As measured, unstrained Ni0.5Pt0.5 (alloy, Fm-3m) has an ordered moment of 0.28 μB (for Ni, magnetic diffuse neutron scattering). At the DFT (r2SCAN) level, the Ni-Pt compound NiPt (space group Pm3̄m) (at the lattice parameters of NiAl) shows a DOS within ~0.2 eV of EF of 1.008 states/eV per atom, an average vF of 3.455 10⁵ m/s, a spin polarization P close to the Fermi level of -46.94 % and a largest local spin magnetic moment μ_spin of 0.791 Bohr magnetons. At the DFT (LDA) level, ruthenium (space group R3̄m) shows a DOS within ~0.2 eV of EF of 0.836 states/eV per atom and an average vF of 5.604 10⁵ m/s.